Cd1 In1 Li1 Se3 (space group No. 8) / rSCAN / calculated E_gap: 1.49 eV
Ta7NbAu4 (space group I4mm) / HISS / V/N: 17.6 Å³ per atom
Bi2 Cd1 Cs1 Mg1 Na1 (space group No. 25) / r²SCAN+SOC (remark: doubtful: it includes the strain energy of another functional's geometry) / formation energy: -0.45 eV atom⁻¹
tritin tetroxide (Sn3O4) (space group No. 14), +0.75% uniaxial strain along [001] / LAK / me*: 0.54 mₑ
hexagonal lithium iodate / HSE06@PBE / calculated E_gap: 4.64 eV [lab value: band gap = 4.43 eV (experimental indirect gap at room temperature)]
Bi1 Se3 Sn1 (space group No. 148), +1.6% biaxial strain in the (0001) plane / r²SCANh / calculated smallest direct gap: 0.681 eV
Fe3 Ru1 Ta4 (space group No. 123) / r²SCAN+rVV10 / average DOS within approximately ±0.2 eV of the Fermi level: 0.585 states/eV per atom / DOS spin polarization near EF: 52.80 % / maximum local spin moment: 1.822 μ_B
Cu2PbTe3 (space group Imm2), at 2 GPa / DFT (PBEsol) / V/N: 27.9 Å³ per atom
B4 Mg1 Mn2 W1 (space group No. 47) / HSE06 hybrid DFT / Debye temperature from elastic constants: 672.5 K
copper metavanadate (CuV2O6) (space group No. 2) / LC-ωPBE / total magnetic moment per atom: 0.11 μB per atom
CdSc2SnO6 (space group R3), +1% uniaxial strain along [0001], other dimensions held / HSE06 hybrid DFT / calculated E_gap: 4.22 eV
Hf1 O6 Pb2 Sn1 (space group No. 123) / r2SCAN meta-GGA / optical absorption threshold at 10 per micron: 3.953 eV / reflectance (589 nm): 18.34 % / index of refraction at 589 nm: 2.498 / extinction coefficient k at 589 nm: 0.000 / index of refraction at 193 nm: 2.333 / extinction coefficient k at 193 nm: 1.605